Computed values

9R-barium ruthenate / HSEsol / mean atomic volume: 13.3 A^3/atom [measured: volume = 13.78 Å³/atom (diffraction)]
mixed-valence perovskite CsAuCl3 / r2SCAN+D3 / formation enthalpy: -1.31 eV per atom